{"formula": "orthorhombic MgZnBaTe3", "sg": "Cmcm, no. 63", "xc": "DFT-r2SCAN", "me* [m_0]": 0.22}
{"formula": "orthorhombic AgPtY", "sg": "Cmcm, no. 63", "xc": "vdW-DF-cx", "volume [A^3/atom]": 19.9}
{"formula": "trigonal Pb2Cu2ScCa", "sg": "P-3m1, no. 164", "case": "+1.5% biaxial strain in the (0001) plane, other dimensions held", "xc": "vdW-DF3-opt2", "remark": "doubtful", "energy relative to the unstrained structure [meV per atom]": 4.341}
{"formula": "tetragonal FeCuBaYO5", "sg": "P4mm, no. 99", "case": "+2% uniaxial strain along [001]", "xc": "r²SCAN-L", "remark": "not the ground state", "magnetic moment per atom [μ_B/atom]": 0.53}
{"formula": "orthorhombic SnV5", "sg": "Cmmm, no. 65", "xc": "DFT-PBEsol", "minimum optical phonon frequency ω_min at the Γ point (imaginary modes negative) [cm-1]": 126.2, "λ": 0.654, "electron mean free path at 300 K [nm]": 2.259}
{"formula": "rock-salt SrO", "xc": "PET-OMAD-S (machine-learned potential)", "volume [A^3/atom]": 16.8, "experiment": "volume = 17.01 Å³/atom (diffraction)"}
{"formula": "Rb2SrSnTe4", "sg": "I-42m", "xc": "PET-MAD-S 1.6 (machine-learned potential)", "C44 [GPa]": 3.13, "Poisson's ratio from the Hill-averaged bulk and shear moduli": 0.339}
{"formula": "GeMoTe3", "sg": "R-3", "xc": "r²SCAN+rVV10", "minimum optical phonon frequency ω_min at the Γ point (imaginary modes negative) [cm-1]": 66.86}